Calculated properties

We ran r2SCAN+rVV10 on β-chromic phosphate and found that its volume is 10.2 Å³ per atom. Experimentally, CrPO4 (Imma) has a volume of 11.74 Å³/atom (diffraction).
When V3P3N8 [R-3m] (spin-paired calculation) is calculated with DFT (PBE), the formation energy is -0.45 eV per atom.